crystal  symmetry  system  method  calculated E_gap [eV]  experiment
zinc-blende CuCl  F-43m  -  WC  0.53  band gap 3.4 eV
BiSbTe3  R3m, #160  2D sheet, 3-layer stack  PBEsol+D3(BJ)  0.31  -
Ge2STe  Cm, #8  -  HSE03  0.63  -
NiCu5  C2/m  (010) surface, 11.3 Å film  r²SCAN  0.00  -
MgCdZn2O4  Amm2  -  HSE06  2.28  -
(11-20) GaAlPSb surface  P3m1, #156  film 6.1 angstroms in thickness  HSE06+D3(BJ)  1.03  -
ZnTe (zinc telluride)  F-43m, #216  -  PBEsol+D3(BJ)-ATM  1.40  band gap 2.26 eV (298 K)
Cs2PdHgCl6 (cesium palladium mercury chloride)  I4/mmm, #139  -  PW91  0.88  -